Simulation summary

[r2SCAN meta-GGA] NaLiHg2I6 (space group Cm): lattice constant a = 19.39 Å, lattice constant b = 4.564 Å, lattice constant c = 8.899 Å, density = 5.146 g/cm³, mean distance to the nearest neighbour = 2.854 Å, β of the conventional cell = 102.2 °
[DFT (PBEsol)] La4Y2O9 (space group P3m1): lattice constant a = 3.824 Å, lattice constant c = 17.86 Å, density = 6.441 g/cm³, mean distance to the nearest neighbour = 2.340 Å
[r2SCAN meta-GGA] Zn3Ga2Se6 (space group R3), +1% uniaxial strain along [0001]: lattice constant a = 6.853 Å, lattice constant c = 19.55 Å, density = 5.071 g/cm³, mean distance to the nearest neighbour = 2.411 Å, shortest distance from Se to its first shell of neighbours = 2.372 Å, longest distance from Se to its first shell of neighbours = 2.518 Å
[HSE06 hybrid DFT] BaSrPtO3 (space group C2/m): lattice constant a = 13.53 Å, lattice constant b = 4.004 Å, lattice constant c = 7.529 Å, density = 7.932 g/cm³, mean distance to the nearest neighbour = 2.204 Å, β of the conventional cell = 106.1 °
[r2SCAN meta-GGA] RuRh4Al5 (space group P4/mmm): lattice constant a = 2.981 Å, lattice constant c = 14.86 Å, density = 8.146 g/cm³, mean distance to the nearest neighbour = 2.556 Å
[r2SCAN meta-GGA] MgYZn2In (space group F222): lattice constant a = 6.004 Å, lattice constant b = 6.035 Å, lattice constant c = 11.48 Å, density = 5.730 g/cm³, mean distance to the nearest neighbour = 2.674 Å, mean distance from Y to its 16 nearest neighbours = 3.402 Å
[r2SCAN meta-GGA] Cs2Al2P2S (space group C2/m): lattice constant a = 13.10 Å, lattice constant b = 3.976 Å, lattice constant c = 8.762 Å, density = 3.508 g/cm³, mean distance to the nearest neighbour = 2.638 Å, β of the conventional cell = 120.9 °
[HSE06 hybrid DFT] Zn4SSeTe2 (space group Cm), +1.5% [010] uniaxial strain: lattice constant a = 13.73 Å, lattice constant b = 4.207 Å, lattice constant c = 7.141 Å, density = 5.141 g/cm³, mean distance to the nearest neighbour = 2.463 Å, shortest distance from Te to its first shell of neighbours = 2.593 Å
[r2SCAN meta-GGA] Ga4PAsSb2 (space group Pmm2): lattice constant a = 4.132 Å, lattice constant b = 8.266 Å, lattice constant c = 5.856 Å, density = 5.217 g/cm³, mean distance to the nearest neighbour = 2.482 Å
[HSE06 hybrid DFT] HgZn2SeTe2 (space group Imm2): lattice constant a = 4.330 Å, lattice constant b = 4.354 Å, lattice constant c = 18.48 Å, density = 6.346 g/cm³, mean distance to the nearest neighbour = 2.617 Å, shortest distance from Hg to its first shell of neighbours = 2.687 Å
[r2SCAN meta-GGA] SnGe5Se5Te (space group P3m1): lattice constant a = 4.010 Å, lattice constant c = 21.69 Å, density = 5.521 g/cm³, mean distance to the nearest neighbour = 2.694 Å
[r2SCAN meta-GGA] NiAgBi2 (space group P-3m1): lattice constant a = 4.303 Å, lattice constant c = 5.631 Å, density = 10.75 g/cm³, mean distance to the nearest neighbour = 2.756 Å, mean distance from Ni to its 8 nearest neighbours = 2.756 Å
[HSE06+D3] HfZrS4 (space group P2/m), -3% [010] uniaxial strain: lattice constant a = 6.335 Å, lattice constant b = 3.530 Å, lattice constant c = 12.37 Å, density = 4.841 g/cm³, mean distance to the nearest neighbour = 2.526 Å, shortest distance from Zr to its first shell of neighbours = 2.535 Å
[r2SCAN meta-GGA] LaZnAl (space group Imm2): lattice constant a = 4.675 Å, lattice constant b = 7.764 Å, lattice constant c = 7.609 Å, density = 5.562 g/cm³, mean distance to the nearest neighbour = 2.820 Å
[r2SCAN meta-GGA] Mg2PN3 (space group Cmc21), -1% biaxial strain in the (100) plane: lattice constant a = 9.792 Å, lattice constant b = 5.597 Å, lattice constant c = 4.660 Å, density = 3.163 g/cm³, mean distance to the nearest neighbour = 1.776 Å, shortest distance from Mg to its first shell of neighbours = 2.067 Å [experiment: Mg2PN3 (Cmc21): a = 9.759, b = 5.635, c = 4.743 Å (diffraction, on the paper's own axes)]
[r2SCAN meta-GGA] LuIr (space group P6_3/mmc), +1.2% [0001] uniaxial strain: lattice constant a = 4.296 Å, lattice constant c = 5.375 Å, density = 14.20 g/cm³, mean distance to the nearest neighbour = 2.754 Å, shortest distance from Ir to its first shell of neighbours = 2.687 Å, longest distance from Ir to its first shell of neighbours = 2.821 Å
[r2SCAN meta-GGA] Mg2Cd3Se2Te3 (space group Imm2), under an applied pressure of 8 GPa: lattice constant a = 4.343 Å, lattice constant b = 4.326 Å, lattice constant c = 29.53 Å, density = 5.547 g/cm³, mean distance to the nearest neighbour = 2.588 Å, shortest distance from Mg to its first shell of neighbours = 2.477 Å
[r2SCAN meta-GGA] AlB2P3 (space group P3m1), at 4 GPa: lattice constant a = 3.371 Å, lattice constant c = 8.546 Å, density = 2.794 g/cm³, mean distance to the nearest neighbour = 2.013 Å, shortest distance from P to its first shell of neighbours = 1.952 Å, longest distance from P to its first shell of neighbours = 2.042 Å
[DFT (PBEsol)] Sr2NiCu (space group R3m): lattice constant a = 4.154 Å, lattice constant c = 23.09 Å, density = 4.295 g/cm³, mean distance to the nearest neighbour = 2.742 Å
[r2SCAN meta-GGA] SrCaO2 (space group I4_1/amd): lattice constant a = 5.000 Å, lattice constant c = 9.926 Å, density = 4.275 g/cm³, mean distance to the nearest neighbour = 2.412 Å, mean distance from Ca to its 6 nearest neighbours = 2.462 Å
[r2SCAN meta-GGA] B20 PtAl (space group P213), +0.8% biaxial strain in the (111) plane: lattice constant a = 4.892 Å, density = 12.60 g/cm³, mean distance to the nearest neighbour = 2.604 Å, shortest distance from Al to its first shell of neighbours = 2.600 Å, longest distance from Al to its first shell of neighbours = 2.642 Å, strain normal to the (111) plane = -0.748 % [experiment: unstrained PtAl (cubic, P213): a = 4.85 Å; unstrained PtAl (P213): density = 12.8 g/cm³ (X-ray)]
[r2SCAN meta-GGA] MnIrCoPb (space group F-43m), under an applied pressure of 12 GPa: lattice constant a = 6.151 Å, density = 14.65 g/cm³, mean distance to the nearest neighbour = 2.663 Å, mean distance from the Pb site to its 8 nearest neighbours = 2.663 Å
[r2SCAN meta-GGA] TaN (space group P-62m), -1.6% biaxial strain in the (0001) plane: lattice constant a = 5.118 Å, lattice constant c = 2.932 Å, density = 14.60 g/cm³, mean distance to the nearest neighbour = 2.063 Å, shortest distance from Ta to its first shell of neighbours = 2.019 Å, longest distance from Ta to its first shell of neighbours = 2.150 Å [experiment: unstrained TaN (hexagonal, P-62m): density = 14.36 g/cm³ (theoretical density); unstrained TaN (ε, hexagonal, P-62m): a = 5.191, c = 2.906 Å]
[DFT (PBEsol)] Ge4S2SeTe (space group Cm): lattice constant a = 7.015 Å, lattice constant b = 3.915 Å, lattice constant c = 12.94 Å, density = 5.352 g/cm³, mean distance to the nearest neighbour = 2.581 Å, β of the conventional cell = 101.5 °